Calculated properties

- InGa2AlO6 (Cm): HSE06@PBE computed largest gap near EF 4.095 eV, computed highest occupied to lowest unoccupied eigenvalue gap 4.095 eV
- Li6MgCl8 (I4/mmm), substitutional Co impurity at the Li site, 1 in 12: r2SCAN (remark: doubtful) computed largest gap near EF 2.772 eV
- K3GaO3 (C2/m), substitutional Ba impurity at the K site (6-fold site), 1 in 12: r2SCAN computed largest gap near EF 3.125 eV, computed highest occupied to lowest unoccupied eigenvalue gap 0.000 eV
- LiSi2N3 (Cmc21), neutral interstitial H, 36-atom cell: HSE03 computed largest gap near EF 3.631 eV, computed highest occupied to lowest unoccupied eigenvalue gap 1.713 eV, net spin magnetisation per cell 1 μB, largest on-site spin moment 0.059 μB [measured: undoped LiSi2N3 (Cmc21): optical gap 6.4 eV (the energy of exciton creation, at an unstated temperature, by diffuse reflectance)]
- Cu2ScAlO4 (P2/m), neutral Cu-on-Al antisite, 32-atom cell: HSE03 (remark: doubtful) computed largest gap near EF 1.749 eV
- Y3Sc4N7 (R3m): PBE0 computed largest gap near EF 1.569 eV, computed highest occupied to lowest unoccupied eigenvalue gap 1.569 eV
- Ge2Si3 (Cm): HSE06@PBE (remark: doubtful: the k-points may have missed a band edge, or a crossing of bands) computed largest gap near EF 1.139 eV, computed highest occupied to lowest unoccupied eigenvalue gap 1.139 eV
- SnTiS4 (P-3m1), In substituting for Ti, 1 in 4: r²SCAN+D3(BJ) (remark: doubtful) computed largest gap near EF 0.658 eV
- GaAs (P3m1), neutral Ga vacancy, 36-atom cell: HSE06 (remark: doubtful: the step to a band edge, which was taken from another method's bands, may not hold here) computed largest gap near EF 0.385 eV, computed highest occupied to lowest unoccupied eigenvalue gap 0.000 eV [measured: undoped GaAs (cubic, F-43m): band gap 1.4 eV (298 K)]
- NbOI2 (P1), neutral O vacancy, 32-atom cell: PBE+D3(BJ) (remark: doubtful) computed largest gap near EF 0.652 eV [measured: NbOI2 (C2): optical gap 1.74 eV (nanostructure, 100 nm, optical absorption)]
- Zn4SSeTe2 (P3m1): HSE06@PBE computed largest gap near EF 1.294 eV, computed highest occupied to lowest unoccupied eigenvalue gap 1.294 eV
- BaSrTi2O6 (P4mm), substitutional F impurity at the O site (site 3 of 4), 1 in 18: PBEsol computed largest gap near EF 1.868 eV, computed highest occupied to lowest unoccupied eigenvalue gap 0.000 eV [measured: BaSrTi2O6 (alloy, Pm-3m): band gap 3.46 eV (film, optical absorption edge)]
- Ca4ZnO5 (I4/m): PBE0 computed largest gap near EF 5.268 eV, computed highest occupied to lowest unoccupied eigenvalue gap 5.268 eV
- ScTeCl, substitutional Si impurity at the Sc site in a sheet, under +1% of biaxial strain in its plane, 14.3% Si: PBEsol computed largest gap near EF 0.602 eV, computed highest occupied to lowest unoccupied eigenvalue gap 0.602 eV
- Al3GaN4 (Pm-3m), neutral Al-on-Ga antisite, 32-atom cell: PBEsol computed largest gap near EF 2.306 eV, computed highest occupied to lowest unoccupied eigenvalue gap 2.306 eV [measured: Al0.75Ga0.25N (alloy, wurtzite, P63mc): band gap 5.25 eV (film, 300 K, deep-UV photoluminescence)]
- Ga4Se3S (P3m1), neutral S interstitial, under -2.4% of biaxial strain in the (0001) plane, 32-atom cell: r²SCAN+rVV10 computed largest gap near EF 1.210 eV, computed highest occupied to lowest unoccupied eigenvalue gap 1.210 eV
- NbSeSBr2 (C2/m), substitutional P impurity at the S site, 1 in 6: HSE06@PBE (remark: doubtful) computed largest gap near EF 0.983 eV
- defect chalcopyrite HgGa2Se4 (I-4): r2SCAN computed largest gap near EF 1.400 eV, computed highest occupied to lowest unoccupied eigenvalue gap 1.400 eV [measured: band gap 1.95 eV (defect chalcopyrite, 298 K)]
- La2SbF2Cl (P4mm): HSE06 computed largest gap near EF 0.602 eV, computed highest occupied to lowest unoccupied eigenvalue gap 0.602 eV
- Si2GeO6 (C2), neutral Si antisite on the Ge site, 36-atom cell: HSE06@PBE computed largest gap near EF 6.642 eV, computed highest occupied to lowest unoccupied eigenvalue gap 6.642 eV
- GeSi2 (P3m1), P substituting for Si (next to 4 Si), 1 in 36: PBEsol computed largest gap near EF 0.390 eV, computed highest occupied to lowest unoccupied eigenvalue gap 0.000 eV
- InGaAs2 (P3m1): HSE06 computed largest gap near EF 0.301 eV, computed highest occupied to lowest unoccupied eigenvalue gap 0.301 eV [measured: Ga0.5In0.5As (alloy): band gap 0.8 eV (polycrystal, 100 K, direct, n = 5e16 to 2.5e18 cm-3, photoconductivity)]
- MgZnO2 (P3m1): r2SCAN computed largest gap near EF 2.028 eV, computed highest occupied to lowest unoccupied eigenvalue gap 2.028 eV [measured: MgZnO2 (alloy, P63mc): band gap 4.5 eV (film)]
- PbAl2O4 (Ama2), substitutional Ge impurity at the Al site, 1 in 12: RPBE computed largest gap near EF 3.886 eV, computed highest occupied to lowest unoccupied eigenvalue gap 0.000 eV
- In2GaAlN4 (I-4): HSE06@PBE computed largest gap near EF 1.870 eV, computed highest occupied to lowest unoccupied eigenvalue gap 1.870 eV
- Ba3Sr3P4O16 (C2/m): PBEsol computed largest gap near EF 5.487 eV, computed highest occupied to lowest unoccupied eigenvalue gap 5.487 eV
- Hf3ZrO8 (Pmm2): AM05 computed largest gap near EF 4.394 eV, computed highest occupied to lowest unoccupied eigenvalue gap 4.394 eV
- CaC2 (I4/mmm), neutral Ca vacancy, 48-atom cell: B3LYP computed largest gap near EF 2.516 eV, computed highest occupied to lowest unoccupied eigenvalue gap 0.642 eV
- Si7Ge5N16 (P1), substitutional Sb impurity at the Ge site (site 1 of 5), 1 in 5: PBE+D3 computed largest gap near EF 1.866 eV, computed highest occupied to lowest unoccupied eigenvalue gap 0.284 eV
- K2GeAs2 (Ibam), neutral Ge vacancy, 30-atom cell: r²SCAN+D3(BJ) computed largest gap near EF 0.426 eV, computed highest occupied to lowest unoccupied eigenvalue gap 0.000 eV
- MnAl2O4 spinel (Fd-3m), neutral Al antisite on the Mn site, 28-atom cell: PBE (remark: doubtful: the moment doesn't fit the electron count, so bands are partly filled on this k-mesh) computed largest gap near EF 1.690 eV, computed highest occupied to lowest unoccupied eigenvalue gap 0.000 eV
- Cd3Ga2SnO8 (Cm): BLYP computed largest gap near EF 0.203 eV, computed highest occupied to lowest unoccupied eigenvalue gap 0.203 eV